Simulation summary

Q: What does HSE06 hybrid DFT give for ordered In2S1.5Te1.5 [#10]?
A: The calculated VBM–CBM gap is 0.00 eV.

Task: estimate the rSCAN result for ordered InSb0.4As0.6 [#5].
Answer: calculated VBM–CBM gap 0.00 eV
In the lab, InSb0.4As0.6 (random alloy without CuPt ordering, F-43m) shows a band gap of 0.12 eV (film, 13 K, photoluminescence).

Task: estimate the DFT (PBEsol) result for Al5ZnO8 [#216] (constrained to the Fe5ZnO8 lattice).
Answer: calculated VBM–CBM gap 0.00 eV

Q: What does HSE06@PBE give for Ga3Al2P4As [#8]?
A: The calculated VBM–CBM gap is 2.13 eV.

Task: estimate the GW (G₀W₀@PBE) result for ZnO [#216] (biaxially strained by +2% in the (111) plane).
Answer: calculated VBM–CBM gap 1.52 eV
In experiments on unstrained ZnO (zinc blende, F-43m), the band gap is 3.27 eV.

Q: What does HSE06@PBE give for NaCaP [#189]?
A: The calculated VBM–CBM gap is 2.22 eV.

Task: estimate the DFT (PBE) result for SnGeSi2O8 [#5].
Answer: calculated VBM–CBM gap 3.32 eV

Q: What does PBE0@PBE give for ZrSi2N4 [Pm] (-3.6% uniaxial strain along [010])?
A: The calculated VBM–CBM gap is 3.76 eV.

Task: estimate the DFT (PBE) result for Fe2TaNbO8 [#44] (remark: not the ground state).
Answer: calculated VBM–CBM gap 0.56 eV

Task: estimate the HSE06 hybrid DFT result for AlBP2 [#156].
Answer: calculated VBM–CBM gap 1.06 eV

Task: estimate the DFT (PBE) result for Li2Cu2MoS4 [I-42m].
Answer: calculated VBM–CBM gap 0.00 eV

Q: What does PBE+D3(BJ) give for H2CdGeO4 [#6]?
A: The calculated VBM–CBM gap is 1.33 eV.

Task: estimate the DFT (PBEsol) result for MgCd4ZnS6 [#156] (biaxially strained by -2.4% in the (10-10) plane).
Answer: calculated VBM–CBM gap 1.33 eV

Q: What does DFT (PBE) give for NaLi2F3 [#10] (biaxially strained by +0.5% in the (010) plane)?
A: The calculated VBM–CBM gap is 7.60 eV.

Q: What does revPBE give for Sr2HfSnO6 [#123] (under 12 GPa)?
A: The calculated VBM–CBM gap is 4.64 eV.

Q: What does HSE06 hybrid DFT give for an ultrathin sheet of PbTiBr6?
A: The calculated VBM–CBM gap is 2.37 eV.